DFT results

Within LDA, Pb2SSe (space group Pmm2) is found to have a theoretical electronic band gap of 0.35 eV. Experiment gives PbS0.5Se0.5 (alloy, Fm-3m) a band gap of 0.33 eV (300 K).
hexagonal InN was studied in HSEsol, where its theoretical electronic band gap equals 0.68 eV. Experiment gives InN (P63mc) a band gap of 0.7 eV (wurtzite, 298 K, approximate).
TaMo$_{3}$CN (space group Cm, monoclinic) (+2.25% equibiaxial strain in (001)) was studied in r²SCAN, where its theoretical electronic band gap equals 0.00 eV.
SrAl$_{2}$HfO$_{6}$ (space group P4/mmm, tetragonal) was studied in MS2, where its theoretical electronic band gap equals 2.32 eV.
Within GFN1-xTB (tight binding), Nb₃ReS₄Se₄ (space group #156) ((0001)-plane biaxial strain: +1%) (remark: doubtful: it relaxed to a cell whose proportions differ from the given one's by over 8%) is found to have a theoretical electronic band gap of 0.00 eV.
Within HSE06@PBE, HfGeZr$_{2}$O$_{8}$ (space group P1, triclinic) (uniaxial strain ε = -1.5% along [100]) is found to have a theoretical electronic band gap of 5.90 eV.
Within GGA-PBEsol, PbSb2O6-type CaSb2O6 (space group P-31m) (+1.5% uniaxial strain along [1-100]) is found to have a theoretical electronic band gap of 2.72 eV. Experimentally, unstrained CaSb2O6 (layered structure, P-31m) has a band gap of 3.6 eV.
KSe3Cl (space group R3m) was studied in GGA-PBEsol, where its theoretical electronic band gap equals 0.70 eV.
Ba$_{3}$HfTi$_{2}$O$_{9}$ (space group Amm2, orthorhombic) (uniaxial strain ε = +2.4% along [001]) was studied in GGA-PBEsol, where its theoretical electronic band gap equals 2.65 eV.
Sr$_{2}$CaF$_{6}$ (space group Immm, orthorhombic) (at 5 GPa) was studied in HSE, where its theoretical electronic band gap equals 9.49 eV.
Within revTPSS, rhombohedral Ni$_{3}$Se$_{2}$ (space group R32, rhombohedral) is found to have a theoretical electronic band gap of 0.00 eV.
Within HSE06@PBE, a 2D form of MgCdCl₄ (strained -0.75% along both in-plane axes) is found to have a theoretical electronic band gap of 5.76 eV.